First-principles data

formula; space group; system; functional; result; observed
Ba₄MgSi₂N₆; #70; -; derived from a search for surface states (r2SCAN); surface-to-bulk band gap ratio (semilocal DFT) 56 %; -
Rb₄OI; #129; -; r2SCAN+rVV10; "shear modulus 5 GPa; modulus of elasticity 12 GPa"; -
SrCu₄Zn₈; #139; -; r2SCAN+rVV10; magnetic moment per atom 0.00 μ_B/atom; -
CrB-type scandium monosilicide; -; (111) surface; r2SCAN+rVV10; specific surface energy 1.47 J/m^2; -
D03 Fe₃Co; #225; (331) surface; r2SCAN; E_vac − E_F 4.41 eV; -
Ag₂CdSiTe₂Se₂; #5; -; r2SCAN+rVV10; calculated band gap E_g 0.79 eV; -
magnesium zirconium trioxide; #161; selenium interstitial; the study of a defect (r2SCAN, against HSE06's band edges); "defect formation enthalpy at mid-gap E_F under the growth conditions most favourable to the defect 5.61 eV; formation energy of the interstitial with the Fermi level at midgap, referenced to the pure element 5.61 eV"; -
MnP-type PdGe; Pnma; -; r2SCAN; volume 16.1 A^3/atom; volume 15.75 Å³/atom (diffraction)
WCd₇Zn₈Si₁₆P₃₂; #82; -; r2SCAN; formation energy -0.29 eV atom⁻¹; -
NaSb; #14; (101̄) surface; r2SCAN+rVV10; specific surface energy 0.34 J/m^2; -
Y₂TlPb₃; #65; (111) surface; r2SCAN; E_vac − E_F 3.71 eV; -
Ca₃Sb₂Te₂S₄; #166; -; r2SCAN+rVV10; magnetic moment per atom 0.00 μ_B/atom; -
Hf₃₆RhSn₁₈P₁₇; #164; -; r2SCAN; compression modulus 120 GPa; -
Cu2BeGeTe4; I-4; -; the study of doping limits (r2SCAN, against HSE06's band edges); "n-type dopability limit below the conduction-band minimum (CBM) 0.194 eV; E_pin(p-type) − E_VBM -0.15 eV"; -
LaRuGe; #129; -; r2SCAN; volume 22.2 A^3/atom; -
cubic pyrochlore calcium pyrotantalate; -; -; r2SCAN+rVV10; compression modulus 166 GPa; -
Zr₃MnFe₈; #160; -; r2SCAN; "elongation of the equilibrium morphology 1; flatness of the minimum-surface-energy crystal shape 1; fractional area of the dominant set of symmetry-equivalent faces on the Wulff polyhedron 29 %; average surface energy of the equilibrium crystal shape 2.37 J/m^2; formation energy E_f of 5 nm NPs 0.086 eV atom⁻¹; Wadell sphericity of the Wulff polyhedron 0.98"; -
ordered LaTe₀.₂₅S₀.₇₅; #194; (101̄6) surface; r2SCAN; specific surface energy 0.85 J/m^2; -
CsYF4; Cmcm; -; an optimally tuned hybrid (PBE-based); "tuned amount of Fock exchange in the short range 43.6 %; Wannier function spread (tuning orbital) 0.64 Å²"; -
AgInSnSe₄; #82; -; HSE06; calculated band gap E_g 1.57 eV; AgInSnSe4 (tetragonal): band gap 0.94 eV
Mg3Al4Mo(HPO4)4(PO4)4·8H2O; P1; -; PBE0; "density 2.51 g/cm^3; signed distance to the hull of all other phases (positive above) 36 meV atom⁻¹"; -
karrooite (magnesium dititanate); #63; -; HSE06; "HSE06 bulk modulus 182 GPa; shear modulus calculated with the HSE06 hybrid functional 82 GPa; modulus of elasticity (HSE06) 213 GPa"; bulk modulus 158 GPa (karrooite (pseudobrookite type), disordered cations, K' fixed at 4, high-pressure X-ray diffraction), Young's modulus 241 GPa (polycrystal)
barium digermanate; #64; -; r2SCAN+rVV10; magnetic moment per atom 0.00 μ_B/atom; -
NaCl-type thorium(IV) carbide; -; -; RPA on RPBE's orbitals, for r2SCAN's lowest face; surface energy γ (RPA) 1.19 J/m^2; -